Calculated properties

tetragonal Bi2ScAlO6 (space group P4/mmm, no. 123) was studied in TPSS (remark: doubtful), where its directional harmonic mean hole mass ⟨1/m_h*⟩⁻¹ equals 1.424 m_0.
In experiments on BaAgAs (P63/mmc), the volume is 27.32 Å³/atom (diffraction). Within PBE+D3(BJ), hexagonal BaAgAs (space group P63/mmc, no. 194) is found to have an average volume per atom of 27.2 Å^3/atom.
Within PET-MAD-S 1.6 (machine-learned potential), monoclinic Nb3Mo5 (space group C2/m, no. 12) is found to have an average volume per atom of 16.5 Å^3/atom.
orthorhombic NiCu2Sn (space group Pmmn, no. 59) was studied in LDA, where its density of states within about 0.2 eV of the Fermi energy equals 0.422 states/eV per atom.
Within r²SCAN, GeSi9C2 (space group Cm) (+1.5% biaxial strain in the (010) plane) is found to have an average volume per atom of 16.9 Å^3/atom.
Within PBE, tetragonal PbZrO2I2 (space group P4mm, no. 99) is found to have a directional harmonic mean hole mass ⟨1/m_h*⟩⁻¹ of 0.561 m_0.
Within PBE, SrLaAlO4 (space group I4mm) is found to have an E_form of -3.21 eV atom⁻¹.
monoclinic Mg2VGaO5 (space group Cc, no. 9) was studied in PBE+U, where its magnetic moment equals 0.22 μB per atom.
Ru (+1.12% [0001]/[1-100] shear strain) was studied in PBEsol, where its mean nearest-neighbor separation equals 2.619 Å, its smallest first-neighbour distance of ruthenium equals 2.619 Å and its longest Ru bond length in the first coordination shell equals 2.690 Å.
rhombohedral Hg3Zn2SeTe4 (space group R3m, no. 160) (-1.5% (0001) biaxial strain) was studied in PBEsol, where its average volume per atom equals 30.1 Å^3/atom.
monoclinic Ga7P4Sb3 (space group Cm, no. 8) (ordered Cm structure with 57% unlike-atom pairs) was studied in PBE, where its average volume per atom equals 24.4 Å^3/atom.
Within PBE, orthorhombic SnSi2O6 (space group C222, no. 21) is found to have an average volume per atom of 16.5 Å^3/atom.
monoclinic CaPbZrTiO6 (space group Pm, no. 6) (+3% (010) biaxial strain) was studied in PBE (remark: doubtful), where its directional harmonic mean hole mass ⟨1/m_h*⟩⁻¹ equals 1.691 m_0.
orthorhombic WMo2ReS8 (space group Pmm2, no. 25) (+2% [100] uniaxial strain) was studied in r²SCAN+D3(BJ), where its a-axis lattice constant equals 3.228 Å, its b lattice parameter equals 12.24 Å, its c-axis length equals 5.479 Å, its crystallographic density D_x equals 6.277 g/cc, its mean nearest-neighbor separation equals 2.389 Å and its smallest first-neighbour distance of rhenium equals 2.358 Å.
Within r²SCAN, Zn2SbBr (space group R-3m) is found to have an E_form of -0.21 eV atom⁻¹.
Within AM05, hexagonal ThRu3Si2 (space group P6/mmm, no. 191) (+2% (11-20) biaxial strain) is found to have a density of states within about 0.2 eV of the Fermi energy of 0.707 states/eV per atom.
Within PET-MAD-S 1.6 (machine-learned potential), orthorhombic ZrVSi2 (space group Pmc21, no. 26) is found to have an E_form of -0.59 eV atom⁻¹.
Within r²SCAN, tetragonal TiWO5 (space group I4mm, no. 107) (same cell size and shape as SnWO5) is found to have a theoretical lowest direct bandgap of 1.019 eV.
Within HSE06@PBE, monoclinic InGa5P6 (space group Cm, no. 8) (+3.6% [100]/[001] shear strain) is found to have a theoretical lowest direct bandgap of 1.798 eV.
tetragonal In2AlAs3 (space group I-4m2, no. 119) was studied in r²SCAN, where its a-axis lattice constant equals 4.210 Å, its c-axis length equals 17.91 Å, its crystallographic density D_x equals 5.036 g/cc and its mean nearest-neighbor separation equals 2.556 Å.
Within optB88-vdW, orthorhombic HgInGaTe4 (space group Aem2, no. 39) is found to have a ΔE relative to the I-4 configuration of 14.89 meV/atom.
Within HSE06@PBE, monoclinic NaAgIn2S4 (space group C2/m, no. 12) (1 GPa) is found to have a theoretical energy gap of 2.03 eV.
Measurements on GaN (P63mc) find an electron mass of 0.22 m_e (300 K, experimental literature value). Within PBE, wurtzite GaN (space group P63mc) is found to have an effective mass of electrons of 0.16 m_0.
Within LDA, tetragonal Mn3Fe3Ni2 (space group P4mm, no. 99) is found to have a magnetic moment of 0.60 μB per atom.
Within GW (G0W0@PBE), trigonal Al3P2As (space group P3m1, no. 156) (same cell size and shape as Ga3P2As) is found to have a theoretical lowest direct bandgap of 3.204 eV.
Within PBE+D3(BJ), trigonal HfSn3Se8 (space group P-3m1, no. 164) (biaxially strained by -3.6% in the (0001) plane, cell otherwise fixed) is found to have a mean nearest-neighbor separation of 2.664 Å, a smallest first-neighbour distance of tin of 2.671 Å and a longest Sn bond length in the first coordination shell of 2.707 Å.
Within PBE, orthorhombic Mg3AsBi (space group Cmme, no. 67) (2 GPa) is found to have a density of states within about 0.2 eV of the Fermi energy of 0.254 states/eV per atom.
rhombohedral Al2NP (space group R3m, no. 160) (+1% [1-100] uniaxial strain) was studied in r²SCAN, where its wavenumber of the lowest-lying optical phonon at the Brillouin zone centre (negative if imaginary) equals 162.5 cm^-1.
tetragonal Fe3CoNi2 (space group P4/mmm, no. 123) (-1% (001) biaxial strain) was studied in PBEsol, where its density of states within about 0.2 eV of the Fermi energy equals 0.873 states/eV per atom, its spin polarization ratio near the Fermi energy equals -55.67 % and its largest on-site spin moment equals 2.676 μ_B.
hexagonal Zr4AlInN2 (space group P-6m2, no. 187) was studied in r²SCAN, where its crystallographic density D_x equals 6.551 g/cc, its mean nearest-neighbor separation equals 2.465 Å, its a-axis lattice constant equals 3.271 Å, its c-axis length equals 14.63 Å and its mean distance d_avg of the 3 nearest atoms from the Zr site equals 2.273 Å.
CuPt-ordered InP0.5As0.5 was studied in SevenNet-l3i5 (machine-learned potential), where its E_form equals -0.23 eV atom⁻¹.
orthorhombic ordered Hf0.25Ti0.75O2 (space group Cmmm, no. 65) (+1.5% (010) biaxial strain) was studied in PBE, where its directional harmonic mean hole mass ⟨1/m_h*⟩⁻¹ equals 2.514 m_0, its E_strain equals 8.724 meV/atom and its average in-plane stress (tensile positive) equals 8.076 GPa.